{"formula": "Ti2FeNi9", "sg": "P4/mmm", "xc": "HISS", "electronic density of states near the Fermi level (within about 0.4 eV) [states/eV per atom]": 0.221, "electron spin polarization in an energy window around EF [%]": -0.42, "highest spin moment of any atom [μ_B]": 3.624}
{"formula": "Pd2BiSbAs2", "sg": "P2_1", "xc": "r2SCAN meta-GGA", "electronic density of states near the Fermi level (within about 0.4 eV) [states/eV per atom]": 0.335}
{"formula": "Nb2MoVS8", "sg": "Pmm2", "xc": "rVV10", "electronic density of states near the Fermi level (within about 0.4 eV) [states/eV per atom]": 0.488, "highest spin moment of any atom [μ_B]": 1.021}
{"formula": "TaSTe", "sg": "F-43m", "xc": "AM05", "electronic density of states near the Fermi level (within about 0.4 eV) [states/eV per atom]": 0.651}
{"formula": "MnFe5Al6", "sg": "P4/mmm", "xc": "DFT-LDA", "electronic density of states near the Fermi level (within about 0.4 eV) [states/eV per atom]": 1.180, "electron spin polarization in an energy window around EF [%]": -45.90, "highest spin moment of any atom [μ_B]": 1.988}
{"formula": "Mo3Si5C8", "sg": "P3m1", "xc": "r2SCAN meta-GGA", "electronic density of states near the Fermi level (within about 0.4 eV) [states/eV per atom]": 0.333}
{"formula": "Mn3Co2PtNi2", "sg": "Fmm2", "case": "under biaxial strain of +2.4% in the (001) plane, other dimensions fixed", "xc": "HSEsol", "remark": "doubtful: the run may have ended in a false, metastable or unconverged electronic or spin state", "electronic density of states near the Fermi level (within about 0.4 eV) [states/eV per atom]": 0.340, "highest spin moment of any atom [μ_B]": 4.035}
{"formula": "Fe9Al2Zn", "sg": "P-3m1", "xc": "LDA (VWN)", "electronic density of states near the Fermi level (within about 0.4 eV) [states/eV per atom]": 0.890, "electron spin polarization in an energy window around EF [%]": -10.07, "highest spin moment of any atom [μ_B]": 2.223}
{"formula": "BAl6N6Sb", "sg": "R3m", "xc": "MS-B86bl", "electronic density of states near the Fermi level (within about 0.4 eV) [states/eV per atom]": 0.070}
{"formula": "SnPbC2", "sg": "P3m1", "xc": "DFT-LDA", "electronic density of states near the Fermi level (within about 0.4 eV) [states/eV per atom]": 0.168}
{"formula": "URh2Ge2", "sg": "I4/mmm", "case": "+0.8% [100] uniaxial strain", "xc": "PBEsol+SOC", "electronic density of states near the Fermi level (within about 0.4 eV) [states/eV per atom]": 1.383, "highest spin moment of any atom [μ_B]": 1.595, "maximum absolute site-resolved orbital moment m_orb [μ_B]": 2.672}
{"formula": "MnAgCu2", "sg": "R-3m", "case": "at 10 GPa", "xc": "GGA-PBEsol", "electronic density of states near the Fermi level (within about 0.4 eV) [states/eV per atom]": 0.434, "highest spin moment of any atom [μ_B]": 3.545}
{"formula": "W2Re2S5Te3", "sg": "P3m1", "case": "biaxially strained by -1% in the (0001) plane", "xc": "r²SCAN+D3(BJ)", "electronic density of states near the Fermi level (within about 0.4 eV) [states/eV per atom]": 0.330, "total energy per atom referenced to zero strain [meV per atom]": 2.727, "average in-plane stress (tensile positive) [GPa]": -2.259}
{"formula": "MoWIr6Ge8", "sg": "R3", "case": "P = 8 GPa", "xc": "DFT-LDA", "electronic density of states near the Fermi level (within about 0.4 eV) [states/eV per atom]": 0.496}
{"formula": "Mn3Sn2", "sg": "Pnma", "case": "+1.8% shear strain between [100] and [010]", "xc": "HSE06 hybrid DFT", "electronic density of states near the Fermi level (within about 0.4 eV) [states/eV per atom]": 0.346, "electron spin polarization in an energy window around EF [%]": -10.17, "highest spin moment of any atom [μ_B]": 4.370, "measured": "unstrained Mn3Sn2 (Pnma): ordered moment 3 μB (powder, for Mn, neutron diffraction at low temperature)"}
{"formula": "Cu9InSn2", "sg": "P-6m2", "case": "same cell size and shape as Ag9InSn2", "xc": "GGA-PBEsol", "electronic density of states near the Fermi level (within about 0.4 eV) [states/eV per atom]": 0.354}
{"formula": "MoZrV2Se8", "sg": "P2/m", "case": "P = 1 GPa", "xc": "rev-vdW-DF2", "electronic density of states near the Fermi level (within about 0.4 eV) [states/eV per atom]": 0.660, "electron spin polarization in an energy window around EF [%]": 8.60, "highest spin moment of any atom [μ_B]": 0.677}
{"formula": "Sn2Pb13Si", "sg": "P3m1", "xc": "GGA-PBEsol", "electronic density of states near the Fermi level (within about 0.4 eV) [states/eV per atom]": 0.338}
{"formula": "Ru2Ni", "sg": "Pnma", "xc": "vdW-DF2", "electronic density of states near the Fermi level (within about 0.4 eV) [states/eV per atom]": 1.215}
{"formula": "VCrB2", "sg": "P-1", "xc": "DFT-LDA", "electronic density of states near the Fermi level (within about 0.4 eV) [states/eV per atom]": 0.531}
{"formula": "Sc4SiPS2", "sg": "Fmmm", "xc": "BEEF-vdW", "electronic density of states near the Fermi level (within about 0.4 eV) [states/eV per atom]": 0.288}
{"formula": "Co2AgCu", "sg": "R-3m", "case": "spins up-up-down-down", "xc": "r2SCAN meta-GGA", "electronic density of states near the Fermi level (within about 0.4 eV) [states/eV per atom]": 0.647, "highest spin moment of any atom [μ_B]": 1.810, "ΔE with respect to the parallel-spin start [meV per Co atom]": 204.0}
{"formula": "CrPd12Sn3", "sg": "P4/mmm", "xc": "GGA-PBEsol", "electronic density of states near the Fermi level (within about 0.4 eV) [states/eV per atom]": 0.654, "electron spin polarization in an energy window around EF [%]": 35.00, "highest spin moment of any atom [μ_B]": 2.817}
{"formula": "CoIr4Fe3", "sg": "I4/mmm", "xc": "rev-vdW-DF2", "electronic density of states near the Fermi level (within about 0.4 eV) [states/eV per atom]": 1.324, "electron spin polarization in an energy window around EF [%]": 1.11, "highest spin moment of any atom [μ_B]": 2.017}
{"formula": "TiNiAl4", "sg": "P2/c", "xc": "HSE12", "electronic density of states near the Fermi level (within about 0.4 eV) [states/eV per atom]": 0.403}
{"formula": "In2B4PSb5", "sg": "P3m1", "case": "biaxially strained by -0.75% in the (0001) plane", "xc": "rev-vdW-DF2", "electronic density of states near the Fermi level (within about 0.4 eV) [states/eV per atom]": 0.342, "average in-plane stress (tensile positive) [GPa]": -0.907}
{"formula": "W2Cu5Pt7Au2", "sg": "I-42m", "xc": "WC", "electronic density of states near the Fermi level (within about 0.4 eV) [states/eV per atom]": 0.652}
{"formula": "NaPdAu3C6N6", "sg": "P312", "case": "at 8 GPa", "xc": "OFR2", "remark": "doubtful: the average over energy may be far from the value at the Fermi level itself, and can even change the other way", "electronic density of states near the Fermi level (within about 0.4 eV) [states/eV per atom]": 0.336}
{"formula": "NiPt3Si8", "sg": "Pm-3m", "case": "under biaxial strain of +2.4% in the (110) plane, other dimensions fixed", "xc": "AM05", "electronic density of states near the Fermi level (within about 0.4 eV) [states/eV per atom]": 0.341, "average in-plane stress (tensile positive) [GPa]": 7.491}
{"formula": "TiAl2", "sg": "I41/amd", "case": "+1.5% biaxial strain in the (001) plane", "xc": "LAK", "electronic density of states near the Fermi level (within about 0.4 eV) [states/eV per atom]": 0.405}
{"formula": "IrCo6Ni5", "sg": "Cmmm", "case": "+3% uniaxial strain along [001]", "xc": "r2SCAN meta-GGA", "electronic density of states near the Fermi level (within about 0.4 eV) [states/eV per atom]": 0.839, "electron spin polarization in an energy window around EF [%]": -60.13, "highest spin moment of any atom [μ_B]": 2.037, "total energy per atom referenced to zero strain [meV per atom]": 5.959, "uniaxial stress σ (positive in tension) [GPa]": 5.880}
{"formula": "HfFe2Al", "sg": "P4/mmm", "case": "P4/mmm-ordered, unlike-pair fraction 33%", "xc": "r2SCAN meta-GGA", "electronic density of states near the Fermi level (within about 0.4 eV) [states/eV per atom]": 0.882, "highest spin moment of any atom [μ_B]": 1.557}